Task: estimate the DFT (PBE) result for Lu2ZrN2S2 (P-6m2).
Answer: ρ 6.959 g/cm^3, average nearest-neighbor distance ⟨dNN⟩ 2.427 Å, a-axis lattice constant 3.564 Å, cell parameter along the c axis 11.57 Å and ⟨dNN⟩ (Lu site, 6-fold coordination) 2.583 Å

Task: estimate the DFT (PBE) result for Pt3Zn3TlSn (Amm2).
Answer: ρ 12.90 g/cm^3, average nearest-neighbor distance ⟨dNN⟩ 2.618 Å, a-axis lattice constant 4.459 Å, cell length b 7.047 Å, cell parameter along the c axis 9.047 Å and ⟨dNN⟩ (Tl site, 10-fold coordination) 2.894 Å

Q: What does DFT (PBEsol) give for CuMg4As3 (P-6m2)?
A: The ρ is 3.801 g/cm^3, the average nearest-neighbor distance ⟨dNN⟩ is 2.644 Å, the a-axis lattice constant is 4.384 Å, the cell parameter along the c axis is 10.12 Å and the Mg-site bond distance averaged over the first neighbor shell is 2.903 Å.

Measurements on La2NiO4 (I4/mmm) find a = 3.855, c = 12.652 Å (K2MgF4 type). Measurements on La2NiO4 (Fmmm) find a density of 7.02 g/cm³ (powder, 298 K, from literature cell parameters, X-ray density).
Task: estimate the DFT (PBEsol) result for HTT La2NiO4.
Answer: ρ 6.862 g/cm^3, average nearest-neighbor distance ⟨dNN⟩ 2.177 Å, a-axis lattice constant 3.913 Å, cell parameter along the c axis 12.66 Å and ⟨dNN⟩ (Ni site, 4-fold coordination) 1.957 Å

Experimentally, unstrained InF3 (hexagonal, R-3c) has a density of 4.39 g/cm³ (298 K).
Q: What does DFT (r2SCAN) give for indium(III) fluoride (Pm-3m) (-2.4% (001) biaxial strain)?
A: The ρ is 4.186 g/cm^3, the average nearest-neighbor distance ⟨dNN⟩ is 2.038 Å, the minimum first-shell distance around In is 2.023 Å, the d_max from In to its first coordination shell is 2.083 Å and the strain component in the direction normal to (001) is 0.516 %.

Task: estimate the DFT (r2SCAN) result for SrGe2Si2 (P-3m1).
Answer: ρ 4.189 g/cm^3, average nearest-neighbor distance ⟨dNN⟩ 2.604 Å, a-axis lattice constant 4.388 Å, cell parameter along the c axis 6.872 Å and ⟨dNN⟩ (Ge site, 4-fold coordination) 2.541 Å

Task: estimate the DFT (PBE) result for Hg2TiMnO6 (P4/mmm).
Answer: ρ 8.647 g/cm^3, average nearest-neighbor distance ⟨dNN⟩ 2.064 Å, a-axis lattice constant 3.879 Å, cell parameter along the c axis 7.660 Å and ⟨dNN⟩ (Hg site, 12-fold coordination) 2.731 Å

Task: estimate the DFT (PBEsol) result for Ta3Co3Ge2Si (P-6).
Answer: ρ 12.20 g/cm^3, average nearest-neighbor distance ⟨dNN⟩ 2.425 Å, a-axis lattice constant 6.197 Å, cell parameter along the c axis 3.656 Å and ⟨dNN⟩ (Ta site, 15-fold coordination) 2.867 Å

When unstrained RbBr (cubic, Fm-3m) is measured, the density is 3.35 g/cm³ (298 K).
Q: What does DFT (PBEsol) give for rock-salt RbBr (Fm-3m) (+2% biaxial strain in the (001) plane)?
A: The ρ is 3.304 g/cm^3, the average nearest-neighbor distance ⟨dNN⟩ is 3.407 Å, the minimum first-shell distance around Rb is 3.407 Å, the d_max from Rb to its first coordination shell is 3.492 Å and the strain component in the direction normal to (001) is -0.485 %.

Task: estimate the DFT (PBEsol) result for YVCu2Si4 (P4mm).
Answer: ρ 5.327 g/cm^3, average nearest-neighbor distance ⟨dNN⟩ 2.492 Å, a-axis lattice constant 3.588 Å, cell parameter along the c axis 9.185 Å and ⟨dNN⟩ (V site, 12-fold coordination) 2.657 Å

Task: estimate the r²SCAN+D3(BJ) result for GaB3N3P (Pmm2).
Answer: ρ 3.101 g/cm^3, average nearest-neighbor distance ⟨dNN⟩ 1.546 Å, a-axis lattice constant 2.801 Å, cell length b 6.640 Å, cell parameter along the c axis 5.042 Å and ⟨dNN⟩ (Ga site, 3-fold coordination) 1.805 Å

Q: What does DFT (PBEsol) give for Co5Ni2Cu (P3m1)?
A: The ρ is 9.326 g/cm^3, the average nearest-neighbor distance ⟨dNN⟩ is 2.434 Å, the a-axis lattice constant is 2.465 Å, the cell parameter along the c axis is 16.09 Å and the ⟨dNN⟩ (Ni site, 12-fold coordination) is 2.466 Å.

Task: estimate the DFT (PBEsol) result for SiGe3 (C2/m).
Answer: ρ 4.604 g/cm^3, average nearest-neighbor distance ⟨dNN⟩ 2.410 Å, a-axis lattice constant 13.18 Å, cell length b 3.975 Å, cell parameter along the c axis 6.878 Å and lattice angle β of the conventional cell 100.0 °

Q: What does DFT (PBEsol) give for Mg3NiO4 (Pm-3m) (remark: not the ground state)?
A: The ρ is 4.474 g/cm^3, the average nearest-neighbor distance ⟨dNN⟩ is 2.086 Å, the a-axis lattice constant is 4.172 Å and the ⟨dNN⟩ (Ni site, 6-fold coordination) is 2.086 Å.

Q: What does DFT (PBE) give for Nb5P6 (P63/mcm)?
A: The ρ is 5.783 g/cm^3, the average nearest-neighbor distance ⟨dNN⟩ is 2.508 Å, the a-axis lattice constant is 6.079 Å, the cell parameter along the c axis is 11.67 Å and the ⟨dNN⟩ (P site, 5-fold coordination) is 2.526 Å.

Task: estimate the DFT (PBEsol) result for La2NiSiO6 (P4/mmm) (remark: not the ground state).
Answer: ρ 7.108 g/cm^3, average nearest-neighbor distance ⟨dNN⟩ 1.969 Å, a-axis lattice constant 3.736 Å, cell parameter along the c axis 7.707 Å and ⟨dNN⟩ (Ni site, 4-fold coordination) 1.868 Å

Q: What does DFT (PBEsol) give for K4PbI6 (Pbam)?
A: The ρ is 4.203 g/cm^3, the average nearest-neighbor distance ⟨dNN⟩ is 3.346 Å, the a-axis lattice constant is 9.880 Å, the cell length b is 19.97 Å, the cell parameter along the c axis is 4.506 Å and the ⟨dNN⟩ (K site, 9-fold coordination) is 3.714 Å.

Q: What does rev-vdW-DF2 give for GeSnCl4 (C2/m)?
A: The ρ is 3.327 g/cm^3, the average nearest-neighbor distance ⟨dNN⟩ is 2.730 Å, the a-axis lattice constant is 11.81 Å, the cell length b is 4.051 Å, the cell parameter along the c axis is 7.100 Å and the lattice angle β of the conventional cell is 101.9 °.

As measured, NbAs (tetragonal, I41md) has a density of 7.93 g/cm³.
Task: estimate the DFT (PBEsol) result for niobium arsenide (Fm-3m).
Answer: ρ 7.862 g/cm^3, average nearest-neighbor distance ⟨dNN⟩ 2.607 Å, a-axis lattice constant 5.215 Å and ⟨dNN⟩ (As site, 6-fold coordination) 2.607 Å

Q: What does DFT (PBEsol) give for TaNbC2 (P-3m1)?
A: The ρ is 11.00 g/cm^3, the average nearest-neighbor distance ⟨dNN⟩ is 2.209 Å, the a-axis lattice constant is 3.120 Å, the cell parameter along the c axis is 10.66 Å and the ⟨dNN⟩ (C site, 6-fold coordination) is 2.243 Å.

In experiments on SiS2 (I-42d), a = 5.42, c = 8.718 Å (X-ray diffraction). In experiments on SiS2 (orthorhombic, Ibam), the density is 2.04 g/cm³.
Q: What does DFT-LDA give for tetragonal SiS2 (I-42d)?
A: The ρ is 2.463 g/cm^3, the average nearest-neighbor distance ⟨dNN⟩ is 2.129 Å, the a-axis lattice constant is 5.371 Å, the cell parameter along the c axis is 8.618 Å and the ⟨dNN⟩ (S site, 2-fold coordination) is 2.129 Å.

As measured, unstrained BiTe (tsumoite, P-3m1) has a density of 8.16 g/cm³ (measured specific gravity).
Q: What does DFT (PBE) give for bismuth monotelluride (Fm-3m) (+1% (110) biaxial strain)?
A: The ρ is 8.083 g/cm^3, the average nearest-neighbor distance ⟨dNN⟩ is 3.245 Å, the minimum first-shell distance around Bi is 3.245 Å, the d_max from Bi to its first coordination shell is 3.285 Å and the strain component in the direction normal to (110) is -1.495 %.

Q: What does DFT (PBEsol) give for CaCo2PAs (I4mm)?
A: The ρ is 5.960 g/cm^3, the average nearest-neighbor distance ⟨dNN⟩ is 2.383 Å, the a-axis lattice constant is 3.868 Å, the cell parameter along the c axis is 9.828 Å and the ⟨dNN⟩ (Co site, 4-fold coordination) is 2.254 Å.

Q: What does DFT (PBEsol) give for Sr2WReO6 (Fm-3m)?
A: The ρ is 8.549 g/cm^3, the average nearest-neighbor distance ⟨dNN⟩ is 2.131 Å, the a-axis lattice constant is 7.928 Å and the ⟨dNN⟩ (W site, 6-fold coordination) is 1.957 Å.